Calculated properties

When MnCoNiTl (space group F-43m) (keeping the MnCoNiSn lattice) is calculated with HSE06, the theoretical band gap is 0.00 eV. We ran HSE06 on Zr2Mo (space group C2/m) (keeping the Ti2Mo lattice) and found that its theoretical band gap is 0.00 eV. When La3As2Bi (space group P-3m1) (on the lattice of Y3As2Bi) is calculated with HISS, the theoretical band gap is 0.00 eV. We ran PBEsol on A15 Mo3Si (space group Pm-3n) (keeping the Mo3Al lattice) and found that its theoretical band gap is 0.00 eV. In the lab, unstrained Mo3Si (Pm-3n) shows a band gap of 0 eV (a metal, no gap).